{"formula": "FeMnGe", "sg": "P4/nmm", "xc": "r2SCAN meta-GGA", "maximum magnetic moment on an individual atom [μ_B]": 3.30, "net magnetization [T]": 1.58, "Fermi-level spin polarization magnitude [%]": 15, "ferromagnetic stabilization energy relative to the lowest competing magnetic order [meV per magnetic atom]": 12}
{"formula": "MnF3", "sg": "C2/c", "xc": "HSE06 hybrid DFT", "maximum magnetic moment on an individual atom [μ_B]": 3.27, "net magnetization [T]": 0.86, "ferromagnetic stabilization energy relative to the lowest competing magnetic order [meV per magnetic atom]": 248, "experiment": "ordered moment 4 μB (monoclinic, for Mn, 4.2 K)"}
{"formula": "Fe2CuS3", "sg": "Cc", "xc": "r2SCAN meta-GGA", "maximum magnetic moment on an individual atom [μ_B]": 3.24, "net magnetization [T]": 0.00, "experiment": "Fe2CuS3 (orthorhombic cubanite, Pnma): ordered moment 3.2 μB (single crystal, for Fe, neutron diffraction)"}
{"formula": "Fe4Zr3Ge4", "sg": "Immm", "xc": "r2SCAN meta-GGA", "maximum magnetic moment on an individual atom [μ_B]": 2.43, "net magnetization [T]": 0.00, "Fermi-level spin polarization magnitude [%]": 0.0, "ferromagnetic stabilization energy relative to the lowest competing magnetic order [meV per magnetic atom]": -8}
{"formula": "CeCu3Ru4O12", "sg": "Im-3", "xc": "r2SCAN+U", "maximum magnetic moment on an individual atom [μ_B]": 0.80, "net magnetization [T]": 0.17, "Fermi-level spin polarization magnitude [%]": 100}
{"formula": "Hg2La", "sg": "P6/mmm", "xc": "r2SCAN meta-GGA", "maximum magnetic moment on an individual atom [μ_B]": 0.12, "net magnetization [T]": 0.03, "Fermi-level spin polarization magnitude [%]": 22, "ferromagnetic stabilization energy relative to the lowest competing magnetic order [meV per magnetic atom]": 7}
{"formula": "NaMnPO4·3H2O", "sg": "P3", "xc": "r2SCAN meta-GGA", "maximum magnetic moment on an individual atom [μ_B]": 4.25, "net magnetization [T]": 0.00, "ferromagnetic stabilization energy relative to the lowest competing magnetic order [meV per magnetic atom]": -1}
{"formula": "Mn3ZnO4", "sg": "P21", "xc": "r2SCAN meta-GGA", "maximum magnetic moment on an individual atom [μ_B]": 3.94, "net magnetization [T]": 0.00, "ferromagnetic stabilization energy relative to the lowest competing magnetic order [meV per magnetic atom]": -162}
{"formula": "KEuS2", "sg": "R-3m", "xc": "r2SCAN+rVV10", "remark": "the magnetic order is undecided", "maximum magnetic moment on an individual atom [μ_B]": 6.31, "net magnetization [T]": 0.65, "Fermi-level spin polarization magnitude [%]": 100, "ferromagnetic stabilization energy relative to the lowest competing magnetic order [meV per magnetic atom]": 0.0}
{"formula": "Li3MgOsO5", "sg": "C2/c", "xc": "r2SCAN meta-GGA", "maximum magnetic moment on an individual atom [μ_B]": 1.25, "net magnetization [T]": 0.00}
{"formula": "Fe2CuTlS4", "sg": "P4122", "xc": "r2SCAN+rVV10", "maximum magnetic moment on an individual atom [μ_B]": 3.32, "net magnetization [T]": 0.00, "ferromagnetic stabilization energy relative to the lowest competing magnetic order [meV per magnetic atom]": -465}
{"formula": "K4Ni3FeO8", "sg": "P2", "xc": "r2SCAN+U", "remark": "the magnetic order is undecided", "maximum magnetic moment on an individual atom [μ_B]": 3.61, "net magnetization [T]": 0.10, "ferromagnetic stabilization energy relative to the lowest competing magnetic order [meV per magnetic atom]": -90}